{"compound": "orthorhombic SnSr3I2", "space_group": "Immm, No. 71", "method": "r2SCAN+rVV10", "atomic volume [Å^3/atom]": 40}
{"compound": "LaYI4Br2", "space_group": "C2", "method": "DFT-HSE06", "formation energy [eV atom⁻¹]": -1.8}
{"compound": "Co3O4", "space_group": "C2/m", "method": "r2SCAN+U+rVV10", "atomic volume [Å^3/atom]": 10, "experiment": "Co3O4 (Fd-3m): volume = 9.43 Å³/atom (301 K, diffraction)"}
{"compound": "monoclinic InCu2S3", "space_group": "Cc, No. 9", "method": "DFT-r2SCAN", "K_0 [GPa]": 78}